At the HSE06+D3(BJ) level, 6R-tantalum disulfide shows an electronic density of states near the Fermi level (within about 0.4 eV) of 0.407 states/eV per atom.

At the HSE06 hybrid DFT level, a (010)-oriented MgCd4SeTe4 surface (Cm) (4.5-Å-thick slab) shows a theoretical band-gap energy of 2.90 eV.

At the MS0 level, Mn_Zn in stannite copper zinc germanium selenide (I-42m) (substitution level 1/4) (remark: doubtful: it includes the strain energy of another functional's geometry) shows an energy of substitution of -0.14 eV.

According to r²SCAN+SOC, Sb_As (site 2 of 2) in La8As5P (I-4) (10% Sb doping) has an electronic density of states near the Fermi level (within about 0.4 eV) of 0.801 states/eV per atom.

At the rev-vdW-DF2 level, a sheet of W2S3Se (Cm) (1 layer) shows an electron effective mass of 0.39 m₀.

According to rev-vdW-DF2, 1T-tin diselenide has a volume of 26.3 Å3/atom. Experiment gives it a volume of 25.73 Å³/atom (diffraction).

According to r2SCAN meta-GGA, the (110) surface of rubidium hexafluorosilicate (Rb2SiF6) (Fm-3m) (5.9-Å-thick slab) has an IP of 8.45 eV.

According to rVV10, Ni4B4ClF19 (C2) (remark: not the ground state) has a maximum site-projected spin moment of 1.745 μB.

According to GGA-PBEsol, a (11-20)-oriented CaZrNi2Sb2 surface (R3m) (6.5-Å-thick slab) has an electron affinity (EA) of 3.86 eV.

At the rev-vdW-DF2 level, the (100) surface of rhodium(III) oxide(II) (14.5-Å-thick slab) shows an IP of 4.90 eV.

According to r²SCAN+rVV10, Ti3S5Te (P31m) has an electronic density of states near the Fermi level (within about 0.4 eV) of 0.245 states/eV per atom.

According to PBEsol+D3(BJ), a (11-20)-oriented In4N3As surface (P3m1) (7.3-Å-thick slab) has an IP of 4.86 eV.